Computed values

formula & space group & system & method & result & experimental value \\
\hline
Zr$_{2}$CN & No. 187 & 4/4 SL & PET-OMAD-S (machine-learned potential) & V/N 12.2 A^3/atom & - \\
ordered Sn$_{0.5}$Ge$_{0.5}$S$_{0.25}$Se$_{0.75}$ & No. 6 & 2/2 SL & rev-vdW-DF2 & average distance between Ge and its 3 nearest neighbours 2.592 angstrom; average distance between Sn and its 3 nearest neighbours 2.759 angstrom & - \\
InSe (indium selenide) & - & two-dimensional (2D) nanosheet, bilayer, 180° twist, Se on top of Se & r2SCAN+rVV10 & ionization energy 6.04 eV & - \\
CrSe$_{2}$ (chromium selenide) & - & two-dimensional (2D) nanosheet, bilayer, 180° twist, Se on top of Cr & r2SCAN+rVV10 & N(E) within ~0.2 eV of E$_{F}$ 0.594 states/eV per atom; spin polarization around the Fermi energy 65.12 %; maximum site-projected spin moment 2.638 μB; adhesion energy between the two layers 0.363 J/m² & - \\
Ti$_{2}$Mo$_{2}$CN & No. 44 & - & r2SCAN & lattice constant a 4.179 angstrom; cell length b 4.272 angstrom; cell parameter along the c axis 8.501 angstrom; theoretical density 6.864 g/cc; mean NN distance 2.035 angstrom; average distance between Mo and its 3 nearest neighbours 2.091 angstrom & - \\
intermetallic CoRhNi$_{2}$Cu$_{2}$ & No. 156 & 2/2 SL & PBEsol & formation energy per atom 0.08 eV per atom & - \\
ZnSiO$_{3}$ & No. 12 & - & revPBE & V/N 10.0 A^3/atom & ZnSiO3 (C2/c): volume = 11.05 Å³/atom (diffraction) \\
Al2MnNi & P4/mmm & - & PET-OMat-S (machine-learned potential) & formation energy per atom -0.48 eV per atom & - \\